Within PET-OMat-S (machine-learned potential), Ga3InN3As (space group Cm, monoclinic) (+3% (010) biaxial strain) (remark: without LO-TO splitting) is found to have a highest zone-center phonon frequency of 537 cm-1. Sc2O2Se (space group P-3m1) was studied in PET-MAD-S 1.6 (machine-learned potential) (remark: without LO-TO splitting), where its highest zone-center phonon frequency equals 515 cm-1. Within SevenNet-l3i5 (machine-learned potential), Co2YP2 (space group I4/mmm, tetragonal) (remark: without LO-TO splitting) is found to have a highest zone-center phonon frequency of 370 cm-1. InRh2Li (space group Fm-3m, cubic) was studied in DFT (PBEsol) (remark: without LO-TO splitting), where its highest zone-center phonon frequency equals 389 cm-1. Within DFT (PBEsol), RbNS3 (space group R3m, rhombohedral) (remark: without LO-TO splitting) is found to have a highest zone-center phonon frequency of 806 cm-1. In2Te (space group P-3m1, trigonal) was studied in HSEsol+SOC (remark: without LO-TO splitting), where its highest zone-center phonon frequency equals 118 cm-1. Within PET-OMat-S (machine-learned potential), AlSc2YN4 (space group R-3m, rhombohedral) (+1.6% (10-10) biaxial strain) (remark: without LO-TO splitting) is found to have a highest zone-center phonon frequency of 635 cm-1. Within DFT (PBEsol), GaCs2F5 (space group P4/mmm, tetragonal) (remark: without LO-TO splitting) is found to have a highest zone-center phonon frequency of 492 cm-1. MoSiGe (space group P3212) was studied in PET-OMat-S (machine-learned potential) (remark: without LO-TO splitting), where its highest zone-center phonon frequency equals 348 cm-1. Cu6NbTi2 (space group P6/mmm, hexagonal) was studied in PET-MAD-S 1.6 (machine-learned potential) (remark: without LO-TO splitting), where its highest zone-center phonon frequency equals 270 cm-1. MnTiTe4 (space group P-3m1, trigonal) (+0.75% shear deformation between [11-20] and [0001]) was studied in rVV10 (remark: without LO-TO splitting), where its highest zone-center phonon frequency equals 258 cm-1. Within hybrid DFT (HSE06), wurtzite cadmium(II) telluride (+3% (11-20) biaxial strain) (remark: without LO-TO splitting) is found to have a highest zone-center phonon frequency of 130 cm-1. When unstrained CdTe (F-43m) is measured, the highest zone-centre phonon is 141 cm⁻¹ (Raman scattering).